Task: estimate the PBE0 result for cubic tricesium antimonide (0.5 GPa).
Answer: calculated band gap 2.09 eV
Experimentally, Cs3Sb (DO3, Fm-3m) at ambient pressure has a band gap of 1.6 eV.

Task: estimate the DFT (r2SCAN) result for HfTa3C4 (Pm-3m) (at 5 GPa) (remark: without LO-TO splitting).
Answer: top optical phonon 670 cm-1

Task: estimate the DFT-PBEsol result for trigonal PtNi3GeSi (P3m1, no. 156).
Answer: density of states within about 0.2 eV of the Fermi level 0.552 states/eV per atom, Drude plasma energy (mean over directions) 5.101 eV, Drude plasma energy (in the basal plane) 5.527 eV, Drude plasma energy (along c) 4.120 eV, resistivity times mean free path, ρλ (mean over directions) 9.373 10⁻¹⁶ Ω m² and resistivity times mean free path, ρλ (in the basal plane) 8.160 10⁻¹⁶ Ω m²

Q: What does DFT-PBE give for tetragonal Zn2MoWO8 (I-4, no. 82) (remark: doubtful)?
A: The hole mass (harmonic mean over directions) is 5.292 m_e.

Task: estimate the DFT-PBEsol result for rhombohedral Ga2LuAlO6 (R3, no. 146).
Answer: volume 10.1 Å³/atom

Q: What does PET-MAD-S 1.6 (machine-learned potential) give for tetragonal Cu2ZnSnS4 (copper zinc tin sulphide) (I-4, no. 82) (+1.6% [001] uniaxial strain)?
A: The volume is 19.9 Å³/atom.
When unstrained Cu2ZnSnS4 (I-4) is measured, the volume is 20.02 Å³/atom (293 K, diffraction).

Task: estimate the DFT (r2SCAN) result for W12TaMo (P-1).
Answer: density of states within about 0.4 eV of the Fermi level 0.388 states/eV per atom

Task: estimate the DFT-PBEsol result for TiNbI6 (Fm-3m) (at 1 GPa).
Answer: net moment 0.03 μB/atom

Q: What does DFT-PBEsol give for orthorhombic MgIn2O4 (magnesium indate) (Imma, no. 74)?
A: The calculated band gap is 1.37 eV.

Q: What does DFT-PBEsol give for Ta2O5 (Pmm2)?
A: The calculated smallest direct gap is 2.613 eV.
As measured, Ta2O5 (Amm2) has a band gap of 4.0 eV (powder, diffuse reflectance).

Q: What does CHGNet 0.3.0 (machine-learned potential) give for rhombohedral BaAl2B2O7 (R32, no. 155) (+1.5% equibiaxial strain in (0001))?
A: The volume is 15.5 Å³/atom.

Q: What does rSCAN give for hexagonal W3MoS8 (P-6m2, no. 187)?
A: The calculated band gap is 0.98 eV.
Experiment gives Mo0.25W0.75S2 (alloy, P63/mmc) an optical gap of 1.9 eV (1 layer, reflectance contrast at room temperature).